DFT results

* CoHfRuSc (F-43m): PBEsol+DMFT largest long-lived d-shell local moment in the paramagnetic state 0.245 μ_B, maximum instantaneous local moment of a d shell 1.443 μ_B
* Ti5AlPb2 (I4/mcm), (101) surface, 6.9 Å film: WC electronic DOS in a window of about ±0.2 eV centered on the Fermi energy 1.315 states/eV per atom
* zirconium silicate (I4_1/amd), Fe_Zr, substituted fraction x = 1/6: r²SCAN (remark: doubtful: the moment doesn't fit the electron count, so bands are partly filled on this k-mesh) theoretical max. energy gap near EF 2.082 eV, theoretical energy gap between occupied and unoccupied states 0.000 eV; vs measured: undoped ZrSiO4 (I41/amd): band gap = 7.1 eV (estimate from synchrotron-excited luminescence spectra)
* K2NiF4-type dicalcium silicate, Bi_Ca, substituted fraction x = 1/18: r2SCAN+D3(BJ) theoretical max. energy gap near EF 3.715 eV, theoretical energy gap between occupied and unoccupied states 0.000 eV
* Ni3Sn2Sb (Cmcm): MACE-MPA-0 (machine-learned potential) G_VRH 51.27 GPa, VRH Young's modulus 132.4 GPa, Poisson's ratio from the Hill-averaged bulk and shear moduli 0.292, polycrystalline longitudinal elastic wave velocity vl 4.554 km s⁻¹, speed of sound (shear waves, polycrystal) 2.470 km s⁻¹, elastic Debye temperature θD 315.3 K
* 2H-niobium diselenide, N_Se, substituted fraction x = 1/16: GFN1-xTB (tight binding) (remark: doubtful: it relaxed to a cell whose proportions differ from the given one's by over 8%) electronic DOS in a window of about ±0.4 eV centered on the Fermi energy 1.084 states/eV per atom
* Fe3PdPt2 (P4/mmm): EAM (force field) second-order elastic constant C44 88.27 GPa, Poisson's ratio from the Hill-averaged bulk and shear moduli 0.367, polycrystalline longitudinal elastic wave velocity vl 4.402 km s⁻¹, speed of sound (shear waves, polycrystal) 2.016 km s⁻¹, elastic Debye temperature θD 287.8 K
* Ni2Si2Zr (I4/mmm), Ga_Si, 10% Ga substitution: DFT-LDA electronic DOS in a window of about ±0.4 eV centered on the Fermi energy 0.634 states/eV per atom